r2SCAN predicts that moganite (SiO2) (C2/c) (-1.6% biaxial strain in the (010) plane) has an a of 13.59 Å, a b lattice parameter of 4.863 Å, a c of 8.584 Å, a mass density of 2.713 g/cm³, a mean nearest-neighbour distance of 1.611 Å and a shortest O–neighbor distance in the first coordination shell of 1.610 Å. In the lab, unstrained SiO2 (amorphous, fused quartz fiber) shows a density of 2.2 g/cm³.
HSE06 predicts that B20 FeSi has an a of 4.383 Å, a mass density of 6.621 g/cm³, a mean nearest-neighbour distance of 2.239 Å, a shortest Fe–neighbor distance in the first coordination shell of 2.239 Å and a longest Fe bond length in the first coordination shell of 2.688 Å. When FeSi (P213) is measured, a = 4.517 Å (B20) and the density is 5.95 g/cm³ (fersilicite).
r2SCAN predicts that ordered Cd0.6Zn0.4Se0.6Te0.4 (#160) has an a of 4.008 Å, a c of 50.16 Å, a mass density of 6.854 g/cm³, a mean nearest-neighbour distance of 2.819 Å, a shortest Cd–neighbor distance in the first coordination shell of 2.828 Å and a longest Cd bond length in the first coordination shell of 3.002 Å.
PBEsol gives Ag3BrI2 (#44) an a of 4.504 Å, a b lattice parameter of 13.49 Å, a c of 6.304 Å, a mass density of 5.699 g/cm³ and a mean nearest-neighbour distance of 2.716 Å.
HSE06 gives Ca2NiN2 (#139) an a of 3.567 Å, a c of 12.18 Å, a mass density of 3.576 g/cm³, a mean nearest-neighbour distance of 2.032 Å, a shortest Ca–neighbor distance in the first coordination shell of 2.460 Å and a longest Ca bond length in the first coordination shell of 2.526 Å. Measurements on it find a = 3.572, c = 12.194 Å (297 K, diffraction).
HSE06+D3 gives C6H8N8O8 (#12) (at 1.5 GPa) an a of 12.16 Å, a b lattice parameter of 9.669 Å, a c of 5.050 Å, a mass density of 1.968 g/cm³, a mean nearest-neighbour distance of 1.195 Å and a shortest N–neighbor distance in the first coordination shell of 1.015 Å. Experiment gives C6H8N8O8 (C2/m) a = 12.194, b = 9.883, c = 5.213 Å (294 K, X-ray diffraction, on the paper's own axes).
r2SCAN predicts that Ti3PtSi4 (#6) (ε_[001] = +1.5%, uniaxial) has an a of 4.902 Å, a b lattice parameter of 3.693 Å, a c of 6.557 Å, a mass density of 6.309 g/cm³, a mean nearest-neighbour distance of 2.461 Å and a shortest Si–neighbor distance in the first coordination shell of 2.418 Å.
r2SCAN predicts that BaLaTi2N5 (#123) has an a of 3.976 Å, a c of 8.140 Å, a mass density of 5.703 g/cm³, a mean nearest-neighbour distance of 2.146 Å, a shortest N–neighbor distance in the first coordination shell of 1.904 Å and a longest N bond length in the first coordination shell of 2.048 Å.
r2SCAN+rVV10 gives SbPbF7 (#2) (at 2 GPa) an a of 4.625 Å, a b lattice parameter of 7.273 Å, a c of 7.430 Å, a mass density of 6.592 g/cm³, a mean nearest-neighbour distance of 1.978 Å and a shortest Sb–neighbor distance in the first coordination shell of 1.881 Å.
r2SCAN predicts that Hf3Ga2 (P4/mbm) has an a of 7.226 Å, a c of 3.660 Å, a mass density of 11.73 g/cm³, a mean nearest-neighbour distance of 2.684 Å, a shortest Ga–neighbor distance in the first coordination shell of 2.534 Å and a longest Ga bond length in the first coordination shell of 2.861 Å.
r2SCAN predicts that C40 VSi2 (P6222) (-0.5% biaxial strain in the (11-20) plane) has an a of 4.519 Å, a c of 6.290 Å, a mass density of 4.781 g/cm³, a mean nearest-neighbour distance of 2.462 Å, a shortest V–neighbor distance in the first coordination shell of 2.479 Å and a longest V bond length in the first coordination shell of 2.651 Å. Experiment gives unstrained VSi2 (C40, P6222) a = 4.56, c = 6.36 Å. Experiment gives unstrained VSi2 (CrSi2 type, P6222) a density of 4.71 g/cm³ (X-ray).
HSE06 gives BaAl2In2O7 (#176) (at 4.5 GPa) an a of 5.243 Å, a c of 13.63 Å, a mass density of 5.454 g/cm³, a mean nearest-neighbour distance of 1.899 Å and an average nearest-neighbor distance at the 6-coordinate In site of 2.155 Å.
r2SCAN gives ordered W0.75Mo0.25O3 (#47) (-0.8% (010) biaxial strain) an a of 3.774 Å, a b lattice parameter of 5.414 Å, a c of 10.67 Å, a mass density of 6.392 g/cm³, a mean nearest-neighbour distance of 1.893 Å and a shortest W–neighbor distance in the first coordination shell of 1.887 Å.
r2SCAN predicts that Hf2ZrVMn2Si4 (#8) (ε_[010] = +0.8%, uniaxial) has an a of 9.529 Å, a b lattice parameter of 3.940 Å, a c of 9.262 Å, a mass density of 7.855 g/cm³, a mean nearest-neighbour distance of 2.432 Å and a shortest Mn–neighbor distance in the first coordination shell of 2.222 Å.
r2SCAN predicts that Zr2TiWSi4 (#6) (+1.5% (001) biaxial strain) has an a of 5.193 Å, a b lattice parameter of 3.796 Å, a c of 6.572 Å, a mass density of 6.752 g/cm³, a mean nearest-neighbour distance of 2.550 Å and a shortest W–neighbor distance in the first coordination shell of 2.597 Å.
r2SCAN predicts that ordered Sn0.8Ge0.2Te (#79) has an a of 9.962 Å, a c of 6.376 Å, a mass density of 6.223 g/cm³, a mean nearest-neighbour distance of 2.970 Å, a shortest Te–neighbor distance in the first coordination shell of 2.770 Å and a longest Te bond length in the first coordination shell of 3.606 Å.
r2SCAN predicts that CrPt (#51) (-1% (001) biaxial strain) has an a of 4.379 Å, a b lattice parameter of 2.727 Å, a c of 4.797 Å, a mass density of 14.33 g/cm³, a mean nearest-neighbour distance of 2.669 Å and a shortest Pt–neighbor distance in the first coordination shell of 2.669 Å.
r2SCAN gives Sc3BiTe2 (#71) an a of 4.197 Å, a b lattice parameter of 5.937 Å, a c of 12.58 Å, a mass density of 6.345 g/cm³ and a mean nearest-neighbour distance of 2.966 Å.
r2SCAN gives BiInSb2Te6 (#44) an a of 4.438 Å, a b lattice parameter of 6.312 Å, a c of 23.15 Å, a mass density of 6.826 g/cm³, a mean nearest-neighbour distance of 3.102 Å and a shortest In–neighbor distance in the first coordination shell of 3.166 Å.
HSE06 gives Ca2V3O8 (#12) (-1.5% (001) biaxial strain) an a of 10.98 Å, a b lattice parameter of 6.077 Å, a c of 4.899 Å, a mass density of 3.915 g/cm³, a mean nearest-neighbour distance of 1.907 Å and a shortest Ca–neighbor distance in the first coordination shell of 2.266 Å.
PBEsol gives CsNa2VSe4 (#121) an a of 7.455 Å, a c of 8.898 Å, a mass density of 3.665 g/cm³ and a mean nearest-neighbour distance of 2.602 Å.
r2SCAN gives TiAlCu3 (#160) (R3m ordered phase, 57% dissimilar pairs) an a of 4.211 Å, a c of 12.86 Å, a mass density of 6.699 g/cm³ and a mean nearest-neighbour distance of 2.488 Å.
r2SCAN predicts that Mn3Pb (#194) (at 2 GPa) has an a of 5.910 Å, a c of 4.643 Å, a mass density of 8.797 g/cm³, a mean nearest-neighbour distance of 2.832 Å and an average nearest-neighbor distance at the 12-coordinate Pb site of 2.946 Å.
r2SCAN gives NiSbSn (#166) (-0.5% (0001) biaxial strain) an a of 4.499 Å, a c of 21.37 Å, a mass density of 7.957 g/cm³, a mean nearest-neighbour distance of 2.688 Å, a shortest Sn–neighbor distance in the first coordination shell of 2.671 Å and a longest Sn bond length in the first coordination shell of 3.133 Å.
r2SCAN+D3(BJ) gives C6H4Br2O2Se (#7) an a of 4.004 Å, a b lattice parameter of 11.19 Å, a c of 9.747 Å, a mass density of 2.782 g/cm³, a mean nearest-neighbour distance of 1.352 Å and a β (conventional cell) of 108.5 deg. Experiment gives it a = 4.015, b = 11.236 Å (120 K, X-ray diffraction, on the paper's own axes).
r2SCAN gives Y4PtGa3 (#44) (at 1 GPa) an a of 3.949 Å, a b lattice parameter of 4.321 Å, a c of 21.71 Å, a mass density of 6.812 g/cm³, a mean nearest-neighbour distance of 2.827 Å and a shortest Pt–neighbor distance in the first coordination shell of 2.771 Å.
PBEsol predicts that Ca2SiTe4 (#65) has an a of 9.300 Å, a b lattice parameter of 12.42 Å, a c of 4.000 Å, a mass density of 4.446 g/cm³ and a mean nearest-neighbour distance of 2.856 Å.
HSE06 predicts that Pb4SnSe2Te3 (#166) has an a of 4.484 Å, a c of 54.95 Å, a mass density of 7.750 g/cm³, a mean nearest-neighbour distance of 3.154 Å, a shortest Sn–neighbor distance in the first coordination shell of 3.059 Å and a longest Sn bond length in the first coordination shell of 3.059 Å.
HSE06 predicts that Na2TlNbO4 (#121) (-1% (110) biaxial strain) has an a of 5.873 Å, a c of 7.803 Å, a mass density of 5.027 g/cm³, a mean nearest-neighbour distance of 2.088 Å, a shortest Tl–neighbor distance in the first coordination shell of 2.821 Å and a longest Tl bond length in the first coordination shell of 3.266 Å.
r2SCAN gives Ba2CuP2 (#36) an a of 4.135 Å, a b lattice parameter of 17.95 Å, a c of 7.939 Å, a mass density of 4.509 g/cm³ and a mean nearest-neighbour distance of 2.667 Å.
r2SCAN gives BaNb2O6 (#51) (+0.8% (010) biaxial strain) an a of 10.59 Å, a b lattice parameter of 3.916 Å, a c of 6.209 Å, a mass density of 5.406 g/cm³, a mean nearest-neighbour distance of 2.061 Å and a shortest Ba–neighbor distance in the first coordination shell of 2.811 Å. As measured, unstrained BaNb2O6 (phase not stated) has a density of 5.44 g/cm³.
r2SCAN predicts that YbFe2O4 (#12) has an a of 5.853 Å, a b lattice parameter of 3.370 Å, a c of 8.774 Å, a mass density of 6.878 g/cm³, a mean nearest-neighbour distance of 1.908 Å and a β (conventional cell) of 103.4 deg.